Simulation summary

Formula; Space group; Case; Theory; Remark; Result; lab value
Y₄Au₃Zn; P4/mmm, No. 123; biaxial ε_∥ = -1%, (001) plane; r²SCAN+SOC; -; "DOS within ~0.2 eV of E_F 0.549 states/eV per atom; energy difference ΔE with respect to the unstrained lattice 1.826 meV/atom; direction-averaged in-plane stress σ_ip (positive for tension) -1.345 GPa"; -
Al₂Co₅Ni; I4/mmm, No. 139; -; PET-OMat-S (machine-learned potential); -; bulk modulus B 171 GPa; -
CaCd₂SSe₂; Imm2, No. 44; -; HISS+SOC; -; "calculated smallest direct gap 2.566 eV; direction-averaged hole mass m_h (harmonic mean) 1.154 m0"; -
monoclinic benzene (C₆H₆); -; at a pressure of 2 GPa; HSE06+BSE; -; "binding energy E_b of the lowest-energy direct exciton 1.698 eV; n at 589 nm including e–h interaction 1.944"; -
SrPt2O6; P-31m; -; TM; -; E_form -1.1 eV atom⁻¹; -
PbSnO3; I4/mcm; -1.5% biaxial strain in the (001) plane; DFT-HSE06; -; "calculated smallest direct gap 3.928 eV; energy difference ΔE with respect to the unstrained lattice 5.479 meV/atom; direction-averaged in-plane stress σ_ip (positive for tension) -4.184 GPa"; unstrained PbSnO3 (Fd-3m): band gap 2.8 eV (powder, UV-vis diffuse reflectance)
CaCoPdGe₂; I-4m2, No. 119; -; DFT-PBEsol; -; "polycrystalline transverse sound velocity 2.560 km s⁻¹; Debye temperature Θ_D from the average sound velocity 330.9 K"; -
Co₄Ni₃Ag; P2/m, No. 10; -; OFR2; doubtful: it includes the strain energy of another functional's geometry; E_form 0.2 eV atom⁻¹; -
ordered Zn₄Al₀.₅Ga₀.₅; C2/m, No. 12; biaxial ε_∥ = -1.5%, (001) plane; r²SCAN+D4; doubtful; energy difference ΔE with respect to the unstrained lattice 2.892 meV/atom; -
InBiSe2; R3m; +1.5% uniaxial strain along [1-100], other dimensions held; r²SCAN+rVV10; -; "mean NN distance 2.961 Å; minimum distance from Se to its nearest neighbors 2.894 Å; longest center-to-vertex distance in the Se coordination polyhedron 3.042 Å"; -
MgV2ZrO6; R3; spins ferromagnetic; DFT-r2SCAN; -; "a-axis length 5.173 Å; c lattice constant 13.92 Å; calculated density 4.840 g/cc; mean NN distance 1.998 Å"; -
PbTiAs2O8; C2/m; +3% biaxial strain in the (010) plane; DFT-HSE06; -; "longest center-to-vertex distance in the O coordination polyhedron 1.885 Å; ε_⊥ (normal to the (010) plane) -1.459 %"; -
cadmium diiodide (CdI₂); -; nanosheet; DFT-r2SCAN; -; direction-averaged hole mass m_h (harmonic mean) 0.717 m0; -
C6FI2N3O6; C2; at 0.5 GPa; r²SCAN+D4; -; average volume per atom 15 Å^3/atom; -
SrCoCuZn; R3m; -; DFT-PBEsol; -; E_form 0.0 eV atom⁻¹; -
Sc₄CuAuAg₆; I4mm, No. 107; -; r²SCAN+rVV10+SOC; -; DOS within ~0.4 eV of E_F 0.346 states/eV per atom; -